| formula | symmetry | system | theory | remark | result | measured |
|---|---|---|---|---|---|---|
| NbCl4 | C2/m | - | DFT-LDA | - | V/N 22.4 A^3/atom | volume 24.57 Å³/atom (diffraction) |
| TlGaSeTe | P4/mbm | (100) surface, 4.2 Å film | HSE06@PBE | - | conduction band minimum below the vacuum level 4.31 eV | - |
| InAlO3 | R32, no. 155 | Sn substitutional on In (Sn_In), 25% Sn doping | PBEsol+D3(BJ) | doubtful: the k-mesh, or the interpolation on it, may be too coarse | total magnetization of the cell 0.093 Bohr magnetons; highest spin magnetic moment among all atomic sites 0.028 Bohr magnetons | - |
| CaMg3H8 | Immm, no. 71 | Ga substitutional on Mg (Ga_Mg) (site 1 of 2), on 1 of 6 sublattice sites | HSE | - | calculated energy gap between occupied and unoccupied states 0.000 eV | - |
| Li3AgMg2C4O12 | P1 | - | GGA-PBEsol | - | average distance from Li to its 3 nearest neighbors 1.978 Å | - |
| tantalum disulphide (TaS2) | - | neutral Ta vacancy (V_Ta) in a sheet, S-rich limit, 36-atom supercell | GGA-PBEsol | doubtful | E_f 0.85 eV | - |
| FePtSi4 | R-3m, no. 166 | (11-20)-oriented surface, d_slab = 3.8 Å | GGA-PBEsol | doubtful | mean NN distance 2.327 Å; vertical distance between the film's topmost and bottommost nuclei 2.115 Å; min. internuclear distance 2.214 Å | - |
| ordered W0.5Mo0.5N | Imm2, no. 44 | (100)-oriented surface, d_slab = 7.1 Å | GGA-PBEsol | - | E_surf 2.24 J/m2 | - |